Calculated properties

GW (G₀W₀@PBE) run on Al₃GaN₄ (space group No. 215) finished: computed band gap Eg = 4.8 eV [experiment: Al3GaN4 (alloy, P63mc): band gap = 5.2 eV (film, doped, 295 K, photoluminescence)]
PBE run on CoC2N2S2, sheet finished: computed band gap Eg = 0.0 eV